ordered PbBeS₁.₅Se₀.₅ in R3m | r2SCAN meta-GGA (remark: doubtful: it includes the strain energy of another functional's geometry) | formation energy -0.63 eV per atom
Ni₃VSe₄ in Ima2 | r2SCAN meta-GGA (remark: doubtful) | magnetic moment 0.08 μB per atom
In3GaAl2As6 in Cm | DFT (PBEsol) | bulk modulus 64 GPa
PtMo2Si2 in C2/m | PET-OMat-S (machine-learned potential) | lowest optical phonon at the zone centre (negative if imaginary) 75.93 cm⁻¹
C₄Cl₃CoO₄Ge in R3 | HSE06+D3 | volume 20.4 Å³ per atom
C₁₂H₁₂N₂Te₂ in P1̄ | PET-MAD-S 1.6+D3(BJ) (machine-learned potential) | volume 11.4 Å³ per atom; vs expt.: volume 11.63 Å³/atom (93 K, diffraction)
ordered Hf₀.₂₅Zr₀.₇₅CoFeIn in P4̄3m | DFT (PBEsol) | shear modulus (Hill average) 90.22 GPa | Young's modulus (Hill average) 231.1 GPa | elastic constant C11 280.0 GPa | elastic constant C12 123.5 GPa | elastic constant C44 99.23 GPa | Poisson's ratio (Hill average) 0.281
H₅NCl₂ in Imm2, +5.4% shear deformation between [010] and [001] | HSE06+D3 | calculated band gap 6.81 eV
ordered AlP₀.₂As₀.₈ in R3̄m | PET-OMAD-S (machine-learned potential) | bulk modulus 94 GPa
CuPt₇ in Fm3̄m, at 10 GPa | WC | density of states within about 0.2 eV of the Fermi level 1.139 states/eV per atom
wurtzite-stannite CZTS, -1.2% (010) biaxial strain | HSE06 hybrid DFT | calculated band gap 1.45 eV
ZnAg₃Y₄ in P4/mmm | r2SCAN meta-GGA | lattice constant a 3.608 Å | lattice constant c 14.44 Å | density 6.579 g/cm³ | mean distance to the nearest neighbour 3.118 Å | shortest distance from Y to its first shell of neighbours 3.089 Å | longest distance from Y to its first shell of neighbours 3.650 Å
ScTeCl in Pmmn | r²SCAN+D3(BJ) | formation energy -1.87 eV per atom
ordered CoNiGe₀.₅Si₀.₅ in P4mm | r2SCAN meta-GGA (remark: doubtful) | formation energy -0.17 eV per atom
Mg₅Hg₂S₄Se₃ in R3m, +3% (112̄0) biaxial strain | PET-MAD-S 1.6+D3(BJ) (machine-learned potential) | energy relative to the unstrained cell 11.01 meV/atom | mean in-plane stress, positive in tension 2.437 GPa
BaSrAu2S2Cl2 in P4mm | r2SCAN meta-GGA | volume 24.5 Å³ per atom